Simulation summary

revTPSS predicts that Pt2Ir2SiGe3 (Pm) has an electronic DOS in a window of about ±0.2 eV centered on the Fermi energy of 0.147 states/eV per atom.
rev-vdW-DF2 gives hexagonal Ge2Sb2Te5 (P-3m1) (+1% uniaxial strain along [1-100]) an a-axis length of 4.308 Å, a c of 17.05 Å, a mass density of 6.260 g/cm^3, a mean nearest-neighbour (NN) spacing of 3.003 Å, a shortest Ge–neighbor distance in the first coordination shell of 2.987 Å and a longest Ge–X distance (X = first-shell neighbor) of 3.020 Å. In the lab, unstrained Ge2Sb2Te5 (P-3m1) shows a = 4.25, c = 17.27 Å (selected-area electron diffraction). In the lab, unstrained Ge2Sb2Te5 (trigonal, P-3m1) shows a density of 6.35 g/cm³ (single crystal, X-ray density).
DFT-PBE predicts that K2OsCl4Br2 (Imm2) (at 2 GPa) has a volume per atom of 26 Å³/atom.
DFT (LDA) predicts that CsBaBr3 (Pnma) (remark: doubtful: it includes the strain energy of another functional's geometry) has an E_f of -2.3 eV atom⁻¹.
SCAN predicts that villiaumite (NaF) (+1.5% biaxial strain in the (111) plane, other dimensions held) has a calculated direct band gap of 6.859 eV. Measurements on unstrained NaF (Fm-3m) find a band gap of 11.5 eV (approximate).
DFT-PBE gives Na3SI (R3) (on the lattice of Ag3SI) a directionally averaged hole effective mass (harmonic mean) of 0.804 m_0, a polycrystalline shear modulus in the Voigt-Reuss-Hill approximation of 11.35 GPa, a Young's modulus (Voigt–Reuss–Hill average) of 31.49 GPa, an elastic stiffness constant C11 of 63.41 GPa and an elastic stiffness constant C12 of 37.19 GPa.
MACE-MPA-0 (machine-learned potential) predicts that MnSbSe2I (C2/m) (+4.5% biaxial strain in the (001) plane, other dimensions held) has an energy difference ΔE with respect to the unstrained lattice of 22.23 meV per atom and a mean in-plane normal stress in the tension-positive convention of 2.464 GPa.
DFT-PBEsol gives ordered InGa0.5Al0.5O3 (Cm) (+6.75% shear strain between [001] and [010]) a calculated direct band gap of 1.873 eV.
rigid-ion Morse (force field) gives Ba3Ti2ZrO9 (Cmmm) a volume per atom of 13 Å³/atom.
DFT (LDA) predicts that NiCu3 (R-3m) (-1% biaxial strain in the (0001) plane) has an electronic DOS in a window of about ±0.2 eV centered on the Fermi energy of 0.475 states/eV per atom, a mean Fermi velocity ⟨vF⟩ of 5.783 10⁵ m/s, an energy difference ΔE with respect to the unstrained lattice of 2.884 meV per atom and a mean in-plane normal stress in the tension-positive convention of -4.602 GPa.
SevenNet-0 (machine-learned potential) gives CsAg2In2As3 (P-4m2) (-0.75% biaxial strain in the (001) plane) a volume per atom of 28 Å³/atom.
DFT-PBEsol gives ordered Mg0.25Cd0.25Zn0.5O (P3m1) (P3m1 order with 30% unlike pairs) (remark: doubtful: the gap is so narrow that the bands may be inverted) a directionally averaged hole effective mass (harmonic mean) of 0.562 m_0.